DFT results

Crystal; Space group; System; Theory; Remark; Magnetic moment [Bohr magnetons per atom]; lab value
ZrMn2O6; P-31m; -; r2SCAN meta-GGA; not the ground state; 0.67; -
ZrCoNiSi2; I-4m2; uniaxially strained by +1% along [001]; DFT-LDA; -; 0.13; -
Gd6As2PSb3; C2/m; -; DFT (PBEsol); -; 3.49; -
NbAl2Mn3; P4/mmm; -; r2SCAN+rVV10; -; 1.34; -
CaReBr5Cl; P1; -; r2SCAN meta-GGA; not the ground state; 0.38; -
Ta4CoCuAl4; Amm2; -; r2SCAN+rVV10; -; 0.16; -
MnPtCu2; I4/mmm; uniaxially strained by +1.5% along [110]; DFT (PBEsol); -; 1.01; -
cubic perovskite strontium ferrate(IV); -; uniaxially strained by +4.5% along [001]; r2SCAN meta-GGA; -; 0.79; unstrained SrFeO3 (Pm-3m): saturation moment per atom 0.7 μB (in a saturating field, 4 K, pulsed-field magnetization along [111])
MnAl2Te4; I-42m; -; HISS; -; 0.00; -
VTaO4; I41md; -; r2SCAN+rVV10; -; 0.33; -
TaVPt6; Cmmm; +2.4% (001) biaxial strain; vdW-DF; -; 0.12; -
HfVSi2O7; C2; at 4.5 GPa; HSE06 hybrid DFT; -; 0.27; -
Fe3Ga; Immm; +2% uniaxial strain along [010]; DFT-LDA; -; 1.29; -
Sr2LaRuO6; P-1; -; mBJ; not the ground state; 0.30; -
AlCrO2Cl2; Pmm2; -; DD-RSH-CAM; -; 0.50; -
CaAuMnSi2; I-4m2; -; DFT (PBEsol); -; 0.62; -